Computed values

Task: estimate the mBEEF result for Ti$_4$CdSb (No. 187).
Answer: V/N 18 Å^3/atom

Task: estimate the DFT (r2SCAN) result for LaInBi$_2$ (No. 191).
Answer: V/N 32 Å^3/atom

Task: estimate the DFT (LDA) result for RhNi$_7$ (No. 225) ((001) in-plane biaxial strain of -0.8%).
Answer: V/N 10 Å^3/atom

Q: What does DFT (PBEsol) give for ordered Mg$_{0.25}$Hg$_{0.75}$S$_{0.5}$Se$_{0.5}$ (No. 160) ((0001) in-plane biaxial strain of +2%)?
A: The V/N is 27 Å^3/atom.

In experiments on CsCrP2S7 (C2), the volume is 24.93 Å³/atom (290 K, diffraction).
Task: estimate the hybrid DFT (HSE06) result for CsCrP2S7 (C2).
Answer: V/N 27 Å^3/atom

Q: What does PET-OMAD-S (machine-learned potential) give for SrW$_2$O$_6$ (No. 162)?
A: The V/N is 14 Å^3/atom.

Q: What does SevenNet-0 (machine-learned potential) give for MoMn$_3$Pd$_{12}$ (No. 123)?
A: The V/N is 15 Å^3/atom.

Task: estimate the DFT (PBEsol) result for HfTiPt3Ni3 (Fmmm) (at 6 GPa).
Answer: V/N 13 Å^3/atom

Q: What does hybrid DFT (HSE06) give for Hf3Zr2TiAg6 (Cmm2)?
A: The V/N is 19 Å^3/atom.

Q: What does PET-OMAD-S (machine-learned potential) give for HgZn$_5$S$_5$Se (No. 156)?
A: The V/N is 21 Å^3/atom.

As measured, unstrained Si (Ia-3) has a volume of 18.26 Å³/atom (diffraction).
Task: estimate the TM result for BC8 Si (+3% uniaxial deformation along [110]).
Answer: V/N 18 Å^3/atom

Task: estimate the LAK result for V4AlGa (Cmmm).
Answer: V/N 14 Å^3/atom

Task: estimate the r²SCAN+D3(BJ) result for Ni3Nb2S8 (P-3m1) (remark: not the ground state).
Answer: V/N 20 Å^3/atom

Task: estimate the PET-OMat-S (machine-learned potential) result for Ba$_2$In$_7$Sn (No. 115).
Answer: V/N 32 Å^3/atom

Experiment gives Mg4Ta2O9 (P-3c1) a volume of 10.82 Å³/atom (diffraction).
Task: estimate the MACE-MPA-0 (machine-learned potential) result for Mg$_4$Ta$_2$O$_9$ (No. 147) (remark: doubtful).
Answer: V/N 12 Å^3/atom

Task: estimate the DFT (PBEsol) result for Ti$_4$MnSe$_8$ (No. 12).
Answer: V/N 19 Å^3/atom

Task: estimate the r²SCAN+rVV10 result for Hg4Zn4S7Se (P3m1).
Answer: V/N 23 Å^3/atom

Q: What does MACE-MPA-0 (machine-learned potential) give for Ca2Ni3CuSnSi (P3m1)?
A: The V/N is 19 Å^3/atom.

Q: What does SevenNet-l3i5 (machine-learned potential) give for In$_6$AsN$_5$ (No. 157)?
A: The V/N is 18 Å^3/atom.

Q: What does DFT (PBEsol) give for Na$_2$LiCu$_3$C$_6$ (No. 155)?
A: The V/N is 18 Å^3/atom.

Q: What does rVV10 give for 1T-ZrSe$_2$ (No. 164) (pressurized to 0.5 GPa)?
A: The V/N is 26 Å^3/atom.

Q: What does DFT (r2SCAN) give for Ba3CaRu2S9 (P-3m1)?
A: The V/N is 23 Å^3/atom.

Q: What does EAM (force field) give for NiPt3 (P4/nmm)?
A: The V/N is 14 Å^3/atom.

In experiments on SrO2 (I4/mmm) at ambient pressure, the volume is 13.76 Å³/atom (diffraction).
Q: What does DFT (r2SCAN) give for SrO2 (I4/mmm) (at 6 GPa)?
A: The V/N is 13 Å^3/atom.

Task: estimate the r²SCAN+rVV10 result for SrCaIr2Al6 (Amm2).
Answer: V/N 20 Å^3/atom

Task: estimate the LAK result for ordered InAs$_{0.2}$Sb$_{0.8}$ (No. 82).
Answer: V/N 36 Å^3/atom

In the lab, CO2 (Pa-3) at ambient pressure shows a volume of 14.82 Å³/atom (150 K, diffraction).
Q: What does r²SCAN+D3(BJ) give for CO$_2$ (No. 64) (pressurized to 4 GPa)?
A: The V/N is 11 Å^3/atom.

Task: estimate the DFT (r2SCAN) result for Sr3Al2Cd4 (C2/m).
Answer: V/N 28 Å^3/atom

Task: estimate the PET-OMat-S (machine-learned potential) result for TiPd$_6$Ge$_6$ (No. 191).
Answer: V/N 17 Å^3/atom

In the lab, YFeO3 (Pnma) shows a volume of 11.19 Å³/atom (diffraction).
Task: estimate the PET-OMat-S (machine-learned potential) result for YFeO$_3$ (No. 167).
Answer: V/N 12 Å^3/atom

Q: What does hybrid DFT (HSE06) give for Cd$_7$Cu (No. 65)?
A: The V/N is 21 Å^3/atom.

Q: What does DFT (r2SCAN) give for TiCo$_2$NiAl$_2$ (No. 38)?
A: The V/N is 12 Å^3/atom.